DFT results

Crystal, Space group, Case, Theory, Remark, Result, lab value
VZr₂N₃, C2/m, "+2% biaxial strain parallel to (001), zero out-of-plane strain", MACE-MPA-0 (machine-learned potential), -, strain energy Es 14.81 meV per atom; average in-plane stress (σxx + σyy)/2 (tensile > 0) 9.832 GPa, -
Mo₂Nb, Fmmm, -, GGA-PBEsol, -, minimum optical phonon frequency ω_min at the Γ point (imaginary modes negative) 149.8 cm-1, -
Ge₆SSe₃Te₂, C2/m, -, GGA-PBEsol, -, minimum optical phonon frequency ω_min at the Γ point (imaginary modes negative) -101.1 cm-1, -
AlWTi, Fmm2, -, GGA-PBEsol, -, calculated band gap 0.00 eV, -
W₂GeSiO₈, Cmm2, -, MACE-MPA-0 (machine-learned potential), -, bulk modulus K 203 GPa, -
γ′-AlNi₃, -, "uniaxial ε_[001] = +2.4%, ε⊥ = 0", MACE-MPA-0 (machine-learned potential), -, "strain energy Es 4.017 meV per atom; σ (uniaxial, tension positive) 4.826 GPa", -
MnTe, P6₃/mmc, -, vdW-DF-C09, not the ground state, average volume per atom 21.6 Å^3/atom, MnTe (Fm-3m): volume = 26.73 Å³/atom (diffraction)
In₃Sc₄N₇, C2/m, +2% [010] uniaxial strain, GGA-PBE, -, a 10.24 Å; b-axis length 4.690 Å; unit-cell edge length c 7.229 Å; ρ_calc 6.017 g/cm^3; average nearest-neighbor distance ⟨dNN⟩ 2.242 Å; distance from nitrogen to the closest atom in its first coordination shell 2.198 Å, -
CoPd₃Se₂Te₂, P3m1, "+2.4% biaxial strain parallel to (0001), zero out-of-plane strain", r2SCAN+rVV10, -, N(E) within ~0.2 eV of EF 0.705 states/eV per atom, -
WNbSSe₃, P3m1, -, GGA-PBE, doubtful: it includes the strain energy of another functional's geometry, formation enthalpy -0.72 eV atom⁻¹, -
Zn₂HgCdS₄, P3m1, -, Stillinger-Weber (force field), -, elastic tensor component C44 26.28 GPa; νH 0.326; polycrystalline longitudinal sound velocity 4.861 km/s; transverse sound velocity vt of the polycrystalline aggregate 2.472 km/s; θD from the mean sound velocity 293.3 K, -
PtRuTaTi, Pmmm, -, LDA, -, calculated band gap 0.00 eV, -
face-centered cubic Ag, -, -, PBE+rVV10L, -, N(E) within ~0.2 eV of EF 0.270 states/eV per atom; avg. Fermi velocity vF 14.02 10⁵ m/s; GH 30.89 GPa; E_Hill 84.16 GPa; elastic tensor component C11 123.6 GPa; elastic tensor component C12 90.93 GPa, "shear modulus = 27 GPa (isotropic), Young's modulus = 82.7 GPa (isotropic), C11 = 122 GPa (cubic, 298 K), C12 = 89.7 GPa (single crystal, 293 K, isothermal)"
FeCuSe₂, P3m1, under biaxial strain of -0.75% in the (0001) plane, PET-OMat-S (machine-learned potential), -, average volume per atom 21.2 Å^3/atom, unstrained FeCuSe2 (P-42c): volume = 21.12 Å³/atom (diffraction)
c-Si, -, -, rev-vdW-DF2, -, bulk modulus K 89 GPa, bulk modulus = 97.88 GPa (diamond)
Co2Ni2SiGe, Pm, -, GGA-PBE, -, N(E) within ~0.4 eV of EF 0.786 states/eV per atom, -
ordered Hf₀.₂₅Zr₀.₇₅O₂, P-4m2, +1.2% [001] uniaxial strain, GGA-PBE, -, effective mass of electrons 0.93 m_0, -
Nb₂Ta₂TiN₅, R-3m, -, GGA-PBEsol, -, formation enthalpy -1.32 eV atom⁻¹, -
AlGaIn₂Sb₄, Pm, -, PBE+D3(BJ), doubtful: it includes the strain energy of another functional's geometry, formation enthalpy -0.06 eV atom⁻¹, -
In₄AsPSb₂, Pm, +1% [100] uniaxial strain, revPBE+D3, -, calculated band gap 0.00 eV, -
HfSTe, -, "freestanding sheet, biaxial in-plane strain ε = +2.4%", GGA-PBEsol, -, strain energy Es 9.625 meV per atom; average in-plane stress (tensile positive) 1.654 N/m, -
Ga5AlN5P, P3m1, +4.5% biaxial strain in the (0001) plane, GGA-PBE, -, N(E) within ~0.4 eV of EF 0.040 states/eV per atom; strain energy Es 46.72 meV per atom; average in-plane stress (σxx + σyy)/2 (tensile > 0) 11.89 GPa, -
NbMoPt6, P-6m2, "+2% uniaxial strain along [0001], other dimensions held", r²SCAN, -, "N(E) within ~0.2 eV of EF 0.519 states/eV per atom; strain energy Es 7.849 meV per atom; σ (uniaxial, tension positive) 8.040 GPa", -
BiScSe₂Te, R3m, -, PBE+D3(BJ), -, calculated band gap 0.64 eV, -
BiRbF₆, R-3, -, SevenNet-l3i5 (machine-learned potential), -, formation enthalpy -2.26 eV atom⁻¹, -
cubic Laves phase Al₂Lu, -, lattice fixed to that of ScAl₂, PET-OMat-S (machine-learned potential), -, GH 80.88 GPa; E_Hill 194.5 GPa; elastic tensor component C11 220.7 GPa; elastic tensor component C12 53.04 GPa; elastic tensor component C44 78.97 GPa; νH 0.202, -
W₂InCuO₈, C2/c, under biaxial strain of -0.5% in the (001) plane, AM05, -, average volume per atom 11.5 Å^3/atom, unstrained W2InCuO8 (C2/c): volume = 11.68 Å³/atom (diffraction)
VTa₃O₁₀, Pm, under 15 GPa, r²SCAN, -, calculated minimum direct band gap 2.096 eV, -
Cu3Te2Se, P-6m2, -, GGA-PBE, -, N(E) within ~0.4 eV of EF 0.357 states/eV per atom, -
chalcopyrite AlCuSe₂, -, -, GGA-PBE, -, ρ_calc 4.639 g/cm^3; average nearest-neighbor distance ⟨dNN⟩ 2.433 Å; a 5.647 Å; unit-cell edge length c 11.15 Å; average Al-site bond length (4 nearest neighbors) 2.430 Å, "density = 4.7 g/cm³ (chalcopyrite), a = 5.617, c = 10.92 Å (chalcopyrite, 298 K)"
InGaSeTe, P-6m2, -, PBE+D3(BJ), -, minimum optical phonon frequency ω_min at the Γ point (imaginary modes negative) 17.65 cm-1, -
Ir2Pd, I4/mmm, -4.5% uniaxial strain along [001], GGA-PBE, -, average volume per atom 14.6 Å^3/atom, -